Computed values

At the r²SCAN level, Cs2PO3 (C2/m) shows an atomic volume of 23.4 Å³/atom.
At the r²SCAN+rVV10 level, 1T-Ta2CS2 shows an atomic volume of 16.0 Å³/atom.
According to r²SCAN+rVV10, BaCu2Te2 (I4/mmm) has an atomic volume of 25.4 Å³/atom.
According to r²SCAN+rVV10, BaPb2O5 (C2/c) has an atomic volume of 16.7 Å³/atom.
According to r²SCAN+rVV10, TlCd2Cl7 (R-3m) has an atomic volume of 28.7 Å³/atom.
According to HSE06+D3, Li2PbHg3Cl12 (C2/m) has an atomic volume of 24.6 Å³/atom.
According to r²SCAN+rVV10, PdPb3 (Cmce) has an atomic volume of 25.6 Å³/atom.
At the r²SCAN level, LuNi2Si2 (I4/mmm) shows an atomic volume of 14.2 Å³/atom.
According to GGA-PBE, LaRu3Si2 (P6/mmm) has an atomic volume of 16.9 Å³/atom. In the lab, LaRu3Si2 (P63/m) shows a volume of 16.55 Å³/atom (diffraction).
At the r²SCAN level, TcRhAlSi (Pmma) shows an atomic volume of 13.0 Å³/atom.
According to r²SCAN, DyGa2Te2 (P-3m1) has an atomic volume of 31.0 Å³/atom.
According to r²SCAN, La2NiIn (Cmcm) has an atomic volume of 27.2 Å³/atom.
According to r²SCAN+rVV10, LiInI2 (I41/amd) has an atomic volume of 34.9 Å³/atom.
At the r²SCAN+rVV10 level, Ba3NPo (Pm-3m) shows an atomic volume of 33.4 Å³/atom.
According to r²SCAN+rVV10, BiCdO2Cl (P21/m) has an atomic volume of 18.5 Å³/atom. Experimentally, it has a volume of 18.65 Å³/atom (293 K, diffraction).
At the r²SCAN+rVV10 level, Ca2PdF6 (Cmce) shows an atomic volume of 13.3 Å³/atom.